Computed values

formula  space group  system  theory  remark  result  experimental value
rhombohedral CrAlF₆  R3̄, No. 148  -  HSE12s  -  hole mass (harmonic mean over directions) 3.502 m_e; shear modulus (Hill average) 53.06 GPa; Young's modulus (Hill average) 105.7 GPa; elastic constant C11 96.34 GPa; elastic constant C12 -36.92 GPa; elastic constant C13 26.01 GPa  -
TaPtZn2  P4mm  -  HSE06  -  calculated band gap 0.00 eV  -
perovskite potassium trifluorozincate  Pm3̄m, No. 221  -  AFQMC  -  volume 13.3 Å³/atom  volume 13.29 Å³/atom (diffraction)
cubic VCu  Pm3̄m, No. 221  -  WC  -  density of states within about 0.2 eV of the Fermi level 1.080 states/eV per atom; mean Fermi velocity 2.115 10⁵ m/s  -
B1 magnesium selenide  -  at 1.5 GPa  HSE06  -  calculated band gap 2.70 eV  MgSe (zinc blende, F-43m) at ambient pressure: band gap 4.05 eV (300 K)
orthorhombic SrCaSnO₄  Pmc2₁, No. 26  -  HISS  doubtful  hole mass (harmonic mean over directions) 2.572 m_e  -
L12 ZrPt₃  Pm3̄m, No. 221  ε_biax = +0.75% in the (001) plane  r2SCAN+rVV10  -  density of states within about 0.2 eV of the Fermi level 0.142 states/eV per atom; energy relative to the unstrained cell 2.016 meV/atom; mean in-plane stress, positive in tension 2.640 GPa  -
orthorhombic PbWO₄ (PWO)  Cmcm, No. 63  -  r2SCAN  doubtful  mean electron effective mass 0.64 m_e  -
orthorhombic Mg₄SeTe₃  Cmmm, No. 65  -  PBEsol  -  formation energy -0.91 eV/atom  -
triclinic SiGeN₂O  P1, No. 1  ε_biax = -0.75% in the (001) plane  PBEsol  -  energy relative to the unstrained cell 0.931 meV/atom; mean in-plane stress, positive in tension -1.601 GPa  -
tetragonal Ti₄NbC₄  I4/m, No. 87  -  HSE06  -  calculated band gap 0.00 eV  -
tetragonal AgCuIn₂S₄  I4̄2m, No. 121  -  HSE06  doubtful: it includes the strain energy of another functional's geometry  formation energy -0.59 eV/atom  -